Task: estimate the hybrid DFT (HSE06) result for ZrTi₂N₃ (P4/nmm).
Answer: volume 10 Å³/atom

Task: estimate the PET-OMAD-S (machine-learned potential) result for Al2Tl2SSe3 (P3m1).
Answer: elastic constant C44 25.06 GPa, Poisson's ratio (Hill average) 0.289, longitudinal speed of sound in a polycrystal 3.660 km/s, transverse speed of sound in a polycrystal 1.994 km/s and elastic Debye temperature 235.3 K

Task: estimate the hybrid DFT (HSE06) result for Cd₂OSe (Pnma).
Answer: calculated band gap 0.4 eV

Q: What does HSE06+D3(BJ) give for Tl4O4ClFI2 (Fmm2)?
A: The energy of mixing from Tl2O2ClI and Tl2O2FI in the Pmm2 structure is 7.258 meV/atom.

Task: estimate the DFT-LDA result for ScZn₂Ga (P4/mmm).
Answer: volume 15 Å³/atom

Q: What does DFT (r2SCAN) give for PdPtSi (F-43m) (remark: without LO-TO splitting)?
A: The highest zone-center phonon frequency is 325 cm-1.

Task: estimate the PBEsol+D3(BJ) result for K₃Lu₃Se₂S₄ (C2/m).
Answer: hole mass (harmonic mean over directions) 0.456 m_e

Q: What does r2SCAN+SOC give for InGaPSb (P3m1)?
A: The density of states within about 0.2 eV of the Fermi level is 0.093 states/eV per atom.

Q: What does PET-OMat-S (machine-learned potential) give for TiCdGa₂ (P4/mmm)?
A: The formation energy is -0.2 eV/atom.

Q: What does DFT (r2SCAN) give for ZnAsP (I2₁2₁2₁)?
A: The formation energy is -0.2 eV/atom.

Task: estimate the DFT (r2SCAN) result for antiperovskite Ni₃ZnC (+1.6% biaxial (001) strain at constant perpendicular cell length).
Answer: mean distance to the nearest neighbour 2.037 Å, shortest distance from Zn to its first shell of neighbours 2.660 Å and longest distance from Zn to its first shell of neighbours 2.681 Å

Task: estimate the WC result for GaInNAs (Pmn2₁).
Answer: density of states within about 0.2 eV of the Fermi level 0.026 states/eV per atom

Q: What does B1WC give for SiSn (P-6m2) (at a pressure of 1 GPa)?
A: The calculated smallest direct gap is 0.879 eV.

Q: What does vdW-DF-cx give for TlCu2InCl6 (R-3) (remark: without LO-TO splitting)?
A: The highest zone-center phonon frequency is 265 cm-1.

Task: estimate the hybrid DFT (HSE06) result for alpha-ZnP2 (P43212) (+3% shear strain between [001] and [100]).
Answer: calculated band gap 2.2 eV
As measured, unstrained ZnP2 (P41212) has a band gap of 2.22 eV (4.2 K, indirect absorption edge).

Task: estimate the DFT (PBEsol) result for Fr₂K₂OBr₂ (I4/mmm) (remark: doubtful).
Answer: mean electronic relative permittivity 3.197 and long-wavelength refractive index (mean over directions) 1.788